First-principles data

| Formula | Case | Method | Computed band gap [eV] | expt. |
|---|---|---|---|---|
| α-germanium monosulfide | 2D sheet, 4 layers thick | LDA (VWN) | 1.2 | GeS (Pnma): band gap 1.6 eV (nanostructure, 60 layers, absorption edge) |